Calculated properties

compound, symmetry, case, theory, result, lab value
Al2 N1 Sc6, "Fm-3m, No. 225", -, LDA, density of states within about 0.4 eV of the Fermi level 0.831 states/eV per atom, -
P12 Pr1 Ru4, "Im-3, No. 204", "neutral phosphorus-on-ruthenium antisite (P_Ru), simulation box of 34 atoms", mBEEF, density of states within about 0.4 eV of the Fermi level 0.264 states/eV per atom; spin polarisation near the Fermi level 88.23 %; net spin moment of the cell 5.026 μB; largest spin moment on one atom 2.251 μB, -
Ag4Zn3, Cmmm, -, PBEsol, density of states within about 0.4 eV of the Fermi level 0.333 states/eV per atom, -
Y2Ni3InGe4, P-4m2, -, SG4, density of states within about 0.4 eV of the Fermi level 0.384 states/eV per atom, -
C1 N3 Nb2 Ti2, "P4/mmm, No. 123", -, LDA, density of states within about 0.4 eV of the Fermi level 0.446 states/eV per atom, -
Pt3 Sn2, "Cmcm, No. 63", "neutral hydrogen interstitial (H_i), simulation box of 30 atoms", rMS-RPBEl, density of states within about 0.4 eV of the Fermi level 0.368 states/eV per atom, -
Cu1 Ni1 Si2 Y1, "I-4m2, No. 119", -, LDA, density of states within about 0.4 eV of the Fermi level 0.414 states/eV per atom, -
V3Sn, P4/mmm, "neutral Sn vacancy, 32-atom cell", PBEsol, density of states within about 0.4 eV of the Fermi level 1.020 states/eV per atom, -
Cr2 Cu1 Te4, "I4_1/amd, No. 141", -, r2SCAN+rVV10, density of states within about 0.4 eV of the Fermi level 0.281 states/eV per atom; spin polarisation near the Fermi level 27.64 %; largest spin moment on one atom 3.214 μB, "Cr2 Cu1 Te4 (spinel, Fd-3m): ordered moment = 1.982 μB (for Cr, 298 K, B site)"
Mn1 Pd1 Pt14, "P4/mmm, No. 123", "neutral platinum-site vacancy (V_Pt) (site 4 of 5), simulation box of 32 atoms", r²SCAN, density of states within about 0.4 eV of the Fermi level 1.229 states/eV per atom; spin polarisation near the Fermi level 6.28 %; largest spin moment on one atom 4.171 μB, -
LaPdZn, Pnma, -, HSE06, density of states within about 0.4 eV of the Fermi level 0.536 states/eV per atom, -
Ni1 Pb1 Sn2 Sr1, "Imm2, No. 44", -, r²SCAN, density of states within about 0.4 eV of the Fermi level 0.360 states/eV per atom; energy of mixing from SrNiPb3 and SrNiSn3 in the I4mm structure 9.655 meV/atom, -
Ag2 Fe1 Pd9, "P4/mmm, No. 123", "gold-on-silver substitution (Au_Ag), 1 in every 4 substituted", PBEsol, density of states within about 0.4 eV of the Fermi level 0.978 states/eV per atom; spin polarisation near the Fermi level -18.90 %; net spin moment of the cell 9.707 μB; largest spin moment on one atom 3.333 μB, -
ordered SnS1.25Te0.75, "P3m1, No. 156", "neutral tin-site vacancy (V_Sn) (site 1 of 4), simulation box of 36 atoms", r2SCAN+D3(BJ), density of states within about 0.4 eV of the Fermi level 0.282 states/eV per atom, -
Ca1 La1 Zn1, "I4mm, No. 107", -, HSE06, density of states within about 0.4 eV of the Fermi level 0.808 states/eV per atom, -
tungsten diarsenide, "C2/m, No. 12", "zinc-on-tungsten substitution (Zn_W), 1 in every 12 substituted", r²SCAN, density of states within about 0.4 eV of the Fermi level 0.371 states/eV per atom, -
Mo1 Te8 Ti1 W2, "P-6m2, No. 187", -, r²SCAN, density of states within about 0.4 eV of the Fermi level 0.230 states/eV per atom, -
Ag1 Al1 Mo3 Nb3, "R3, No. 146", "neutral niobium-on-silver antisite (Nb_Ag), simulation box of 32 atoms", vdW-DF2, density of states within about 0.4 eV of the Fermi level 1.007 states/eV per atom, -
Hf2Cr3Si, P63/mmc, "Zr substituting for Hf, 1 in 12", PBEsol, density of states within about 0.4 eV of the Fermi level 0.885 states/eV per atom, -
Hf3 Se8 Ta1, "P-3m1, No. 164", "neutral selenium-site vacancy (V_Se) (site 3 of 4), simulation box of 36 atoms", SOGGA11, density of states within about 0.4 eV of the Fermi level 0.384 states/eV per atom, -
Mo3 N4 Ti1, "P6_3/mmc, No. 194", -, HSE12s, density of states within about 0.4 eV of the Fermi level 0.393 states/eV per atom, -
C1 Hf1 N3 Ti3, "Pm-3m, No. 221", "neutral nitrogen-site vacancy (V_N), simulation box of 32 atoms", HISS, density of states within about 0.4 eV of the Fermi level 0.292 states/eV per atom, -
Ce3TiSb5, P63/mcm, -, PBEsol, density of states within about 0.4 eV of the Fermi level 2.636 states/eV per atom; spin polarisation near the Fermi level 51.07 %; largest spin moment on one atom 0.589 μB, "ordered moment = 2.15 μB (for Ce, the greatest amplitude in two coexisting magnetic phases, at 1.5 K, by neutron diffraction, on a powder)"
Cu2 La1 Pt3, "P6/mmm, No. 191", -, HSE06, density of states within about 0.4 eV of the Fermi level 0.366 states/eV per atom, -